PtSe2O8 (space group C2/m) by HSE06 hybrid DFT -> calculated bandgap energy 3.62 eV
V2AlN (space group P63/mmc) by HSE06 hybrid DFT -> atomic volume 11.3 A^3/atom
cubic perovskite NbSrO3 (space group Pm-3m) by r2SCAN meta-GGA -> volumetric mass density 5.760 g/cm^3, average distance from each atom to its closest neighbor 2.187 Å, lattice parameter a 4.039 Å, avg. NN distance at the Nb site (6 neighbors) 2.019 Å [measured: a = 4.02 Å (cubic perovskite)]
ordered PtS1.5Te0.5 (space group P3m1) by rVV10 -> atomic volume 20.7 A^3/atom
MoBaS3 (space group Pm-3m) by PET-MAD-S 1.6 (machine-learned potential) -> VRH shear modulus G 42.27 GPa, Young's modulus (Voigt–Reuss–Hill average) 110.3 GPa, elastic stiffness c11 176.5 GPa, elastic stiffness c12 52.70 GPa, elastic stiffness c44 32.60 GPa, ν_H 0.304
Cd3Mg2Se4Te (space group Imm2) by r2SCAN meta-GGA -> calculated bandgap energy 1.32 eV
V2Sr3Se7 (space group I4/mmm), at 1.5 GPa by PBEsol+DMFT -> largest lasting magnetic moment of any d shell in the paramagnetic regime 1.077 μB, maximum short-time (τ = 0) d-shell moment 2.027 μB, effective mass enhancement 1.924
In3B2SbAs4 (space group Imm2), -3.6% axial strain in the [100] direction by r2SCAN meta-GGA -> average DOS within approximately ±0.2 eV of the Fermi level 0.118 states/eV per atom, uniaxial stress (tension positive) -2.657 GPa
In3ZnCo4 (space group P4/mmm) by DFT-LDA -> average DOS within approximately ±0.2 eV of the Fermi level 0.677 states/eV per atom
Al2TeO6 (space group P-31m), -1.5% biaxial strain in the (11-20) plane by GGA-PBEsol -> electron effective mass 0.33 mₑ
GaCu8 (space group I4/mmm) by DFT-LDA -> average DOS within approximately ±0.2 eV of the Fermi level 0.324 states/eV per atom
MgHCl (space group P63/mmc) by B3LYP -> calculated smallest valence-to-conduction band gap at the same k-point 4.718 eV
Zn6S2Te3Se (space group P1), at 1 GPa by GLLB-SC -> electron effective mass 0.13 mₑ
Cu3Pt5 (space group Cmmm) by HSE06 hybrid DFT -> average DOS within approximately ±0.2 eV of the Fermi level 0.619 states/eV per atom, VRH shear modulus G 64.30 GPa, Young's modulus (Voigt–Reuss–Hill average) 175.4 GPa, ν_H 0.364, longitudinal wave velocity of the polycrystalline aggregate 4.174 km s⁻¹, S-wave velocity of the polycrystalline material 1.931 km s⁻¹
Al3In2AsSb4 (space group Cm) by r2SCAN meta-GGA -> atomic volume 30.2 A^3/atom
Mg2Sn2PbTe5 (space group I4mm), uniaxial ε_[110] = +3%, ε_⊥ = 0 by HSE06 hybrid DFT -> average distance from each atom to its closest neighbor 2.992 Å, minimum distance from Pb to its nearest neighbors 3.141 Å, distance from Pb to its farthest first-shell neighbor 3.243 Å
InAlSe2 (space group C2/c) by SevenNet-l3i5 (machine-learned potential) (remark: doubtful: it relaxed to a cell whose proportions differ from the given one's by over 8%) -> VRH shear modulus G 8.76 GPa, Young's modulus (Voigt–Reuss–Hill average) 21.62 GPa, ν_H 0.234, longitudinal wave velocity of the polycrystalline aggregate 2.372 km s⁻¹, S-wave velocity of the polycrystalline material 1.397 km s⁻¹, Debye temperature from elastic constants 152.3 K
AuS2Cl (space group C2221), -1% axial strain in the [100] direction by TASK -> electron effective mass 0.72 mₑ
RhPd8 (space group I4/mmm) by GGA-PBEsol -> atomic volume 14.4 A^3/atom
sulfurous anhydride (space group Aea2), -0.8% axial strain in the [100] direction by r2SCAN+D3(BJ) -> calculated smallest valence-to-conduction band gap at the same k-point 3.610 eV
ZnNiY2 (space group P4/mmm) by SevenNet-l3i5 (machine-learned potential) -> VRH shear modulus G 9.59 GPa, Young's modulus (Voigt–Reuss–Hill average) 27.47 GPa, elastic stiffness c11 99.68 GPa, elastic stiffness c12 50.35 GPa, elastic stiffness c13 53.26 GPa, elastic stiffness c33 94.17 GPa
ZnBe3Te3S (space group Ima2) by GGA-PBEsol -> m_h* (harmonic average over directions) 0.299 mₑ, energy relative to the R3m ordering 3.716 meV per atom
Al11Cr4 (space group P-1), at 8 GPa by PBEsol+DMFT -> effective mass enhancement 1.428
Ga6Hg2CdHf3 (space group C2/m), at 9 GPa by PET-MAD-S 1.6 (machine-learned potential) -> atomic volume 16.6 A^3/atom
Au6BBi2 (space group Fm-3m) by rev-vdW-DF2 (remark: doubtful) -> average DOS within approximately ±0.2 eV of the Fermi level 0.387 states/eV per atom
Co2LiIO6 (space group R3), +1.5% biaxial strain in (10-10), no Poisson relaxation by GGA-PBEsol -> average in-plane normal stress (+ tensile, − compressive) 4.502 GPa
Cu4RhNb (space group F-43m) by rSCAN (remark: doubtful: it includes the strain energy of another functional's geometry) -> heat of formation -0.13 eV atom⁻¹
SnHgS (space group Cmcm), at 2 GPa by r2SCAN+rVV10 -> atomic volume 24.7 A^3/atom
CO2-III (space group Cmce), +2.25% biaxial strain in the (010) plane by r2SCAN+D4 -> atomic volume 14.4 A^3/atom [measured: unstrained CO2 (Pa-3): volume = 14.82 Å³/atom (150 K, diffraction)]
ThNa2Sb2 (space group P-3m1), [1-100], [11-20] shear strain component = +1.5% by r2SCAN meta-GGA -> calculated bandgap energy 1.17 eV
TaZrSr2O6 (space group Fm-3m), -0.5% axial strain in the [110] direction by r2SCAN+SOC -> calculated bandgap energy 0.00 eV
Rh2RuHf3 (space group P4/mmm) by r2SCAN meta-GGA -> average DOS within approximately ±0.2 eV of the Fermi level 0.702 states/eV per atom